Calculations on triclinic Al₂TeSe₂ (P1) (at the lattice parameters of Ga₂TeSe₂) with r2SCAN yield a theoretical band gap of 2.51 eV.
Calculations on Li2Ge4O9 (Pca21) with HSE06 yield a lattice constant a of 15.96 Å, a lattice constant b of 4.641 Å, a lattice constant c of 9.339 Å, a density of 4.306 g/cm³ and a mean distance to the nearest neighbour of 1.776 Å. In the lab, it shows a = 15.83, b = 4.627, c = 9.308 Å (150 K, diffraction, on the paper's own axes).
With MACE-MPA-0 (machine-learned potential), we obtain for tetragonal CrPt₄Cu₃ (I4/mmm) a lowest optical phonon at the zone centre (negative if imaginary) of 77.16 cm⁻¹.
Calculations on rhombohedral Fe₃N₂ (R-3c) (120° spin configuration) with LDA yield a density of states within about 0.2 eV of the Fermi level of 1.181 states/eV per atom and a largest spin moment on one atom of 0.000 μB.
Calculations on Ag3TlZrS4 (P-43m) (on the lattice of Ag3TlTiS4) with WC (remark: doubtful) yield a mean electron mass of 0.60 electron masses.
With PET-OMAD-S+D3(BJ) (machine-learned potential), we obtain for tetragonal CS₂ (P4₂/mnm) (biaxially strained by +2.25% in the (001) plane) (remark: doubtful: it relaxed to a cell whose proportions differ from the given one's by over 8%) an energy relative to the unstrained cell of 1.033 meV/atom and a mean in-plane stress, positive in tension of 0.164 GPa.
With PET-MAD-S 1.6 (machine-learned potential), we obtain for triclinic SrCaTi₄O₁₀ (P1) a volume of 13.0 Å³ per atom.
Calculations on Mg2ZrTiO6 (R3) (-2.4% biaxial strain in the (11-20) plane) with rigid-ion Morse (force field) yield an energy relative to the unstrained cell of 14.42 meV/atom and a mean in-plane stress, positive in tension of -8.991 GPa.
Calculations on cubic MgBe₃Se₄ (P-43m) (biaxially strained by -3% in the (001) plane) with PBEsol yield a hole mass (harmonic mean over directions) of 0.426 m_e, an energy relative to the unstrained cell of 11.94 meV/atom and a mean in-plane stress, positive in tension of -3.424 GPa.
With HSE06, we obtain for N-Nb₂O₅ ((100)-plane biaxial strain: +3%, cell clamped out of plane) a theoretical smallest direct gap of 3.591 eV, an energy relative to the unstrained cell of 28.34 meV/atom and a mean in-plane stress, positive in tension of 9.841 GPa. Experiment gives unstrained Nb2O5 (orthorhombic, Pbam) a band gap of 3.5 eV.
Calculations on trigonal YSc₄GaN₆ (P3m1) with GW (G0W0 from HSE06) yield a theoretical band gap of 1.37 eV.
With HSE06, we obtain for orthorhombic LiSb₃O₄Br₂ (Amm2) (at the lattice parameters of LiSb₃O₄Cl₂) a mean distance to the nearest neighbour of 2.317 Å and a mean distance from the Br site to its first shell of neighbours of 3.496 Å.
With r2SCAN, we obtain for Hf3Cr2In3 (Immm) (remark: not the ground state) a bulk modulus of 97 GPa.
With r2SCAN, we obtain for Hf11Ru (Immm) (-3.6% biaxial strain in the (010) plane) a longest distance from Ru to its first shell of neighbours of 2.850 Å and a strain normal to the (010) plane of 5.330 %.
Calculations on wurtzite MgS (P6₃mc) with HSE06 yield a theoretical band gap of 4.55 eV.
With r2SCAN, we obtain for rhombohedral Zr₂Ni₃Cu₃ (R32) a volume of 13.7 Å³ per atom.